Simulation summary

Compound	Symmetry	Case	Method	Remark	Volume [Å³/atom]	observed
MgCu2SiSe2Te2	Fmm2	-	PET-OMat-S+D3(BJ) (machine-learned potential)	-	24.1	-
AgCuGa2Se4	I-42m	-	AM05+U	-	23.1	-
CF5NS2	P-1	at p = 4 GPa	r2SCAN+D3(BJ)	-	12.2	CF5NS2 (P-1) at ambient pressure: volume 15.72 Å³/atom (diffraction)
Cd7MgSSe7	P3m1	(0001)-plane biaxial strain: -0.5%	PET-OMAD-S+D3(BJ) (machine-learned potential)	-	26.5	-
YHBrI	P63mc	-	LDA	-	22.6	-
HInO2	R3m	-	HSE06	-	11.1	HInO2 (Pmn21): volume 9.80 Å³/atom (diffraction)
CrB-type vanadium monoboride	-	-	r²SCAN	-	9.0	volume 9.43 Å³/atom (diffraction)
InTlH2S2	P-1	-	MACE-MPA-0+D3(BJ) (machine-learned potential)	doubtful: it relaxed to a cell whose proportions differ from the given one's by over 8%	25.2	-
Ba3SrSbBr5	Imm2	-	PBEsol	doubtful: two programs disagree under PBEsol	38.9	-
NbCuNi6	Cmmm	-3% biaxial strain in the (001) plane	r2SCAN+SOC	-	11.1	-
AlNi2AgO4	I-42m	(110)-plane biaxial strain: +2.4%	HSE06	-	12.0	-
Zn3HgS3Se	Pm	-	r²SCAN	-	21.8	-
IrRhMo2	Pmmm	-	PET-OMAD-S (machine-learned potential)	-	14.4	-
CuAuV2O6	R3	-	PBEsol	doubtful: it relaxed to a cell whose proportions differ from the given one's by over 8%	10.8	-
Si4C3Ge	P-43m	(001)-plane biaxial strain: +1.5%	LDA	-	12.5	-
RhGeO4	Cmmm	-	HSE06	-	9.8	-
NbZrHf2N4	P-6m2	-	r²SCAN	-	11.5	-
RaSrSTe	R3m	+2% uniaxial strain along [0001]	MS-B86bl	-	37.9	-
AlIn3N3P	Cm	-	Hartree-Fock	-	16.3	-
RhIrTi4	P4/mmm	-	PBEsol	-	14.9	-
Ga2CuPd3	P4/mmm	-	HSE06	-	14.1	-
NiAu	Pm-3m	-	MACE-MPA-0 (machine-learned potential)	-	14.5	-
Zn5S2Se3	Imm2	-	PBEsol	-	21.0	-
Cd5SSe2Te2	R3m	-	PBEsol	-	29.7	-
zirconium digermanide	Fddd	-	MACE-MPA-0 (machine-learned potential)	-	18.0	ZrGe2 (Cmcm): volume 17.78 Å³/atom (diffraction)
LiYSTe	R-3m	-	HSE12	-	24.8	-
SnScIO6	P312	(0001)-plane biaxial strain: +1.2%	PET-OMat-S (machine-learned potential)	-	14.9	-
CdZnSSe	Cm	(001)-plane biaxial strain: +1%	r²SCAN	-	24.2	-
ZnCo4Sc	F-43m	-	r²SCAN	-	12.9	-
cooperite (platinum(II) sulfide)	-	+2% [100] uniaxial strain	r²SCAN	-	18.9	unstrained PtS (P42/mmc): volume 18.36 Å³/atom (diffraction)
BaMgBO3F	P-6	-	MS1	-	13.6	-
PtSi3C3Sn	Pm	-	PET-OMAD-S (machine-learned potential)	-	13.5	-